Computed values

NaLiV2O6 (space group C2/c); DFT-PBEsol; a-axis length: 10.01 angstrom; b lattice parameter: 10.04 angstrom; c-axis lattice parameter: 5.777 angstrom; D_calc: 2.809 g/cm3; mean nearest-neighbour distance: 1.781 angstrom; ∠(a, c) of the conventional cell: 111.9 deg; vs experimental value: a = 10.187, b = 9.074, c = 5.84 Å (on the paper's own axes)
WMo3S5Se3 (space group Cm), +1.5% biaxial strain in the (100) plane, other dimensions held; PBE+D3(BJ); mean nearest-neighbour distance: 2.442 angstrom; shortest S–neighbor distance in the first coordination shell: 2.407 angstrom; longest S bond length in the first coordination shell: 2.428 angstrom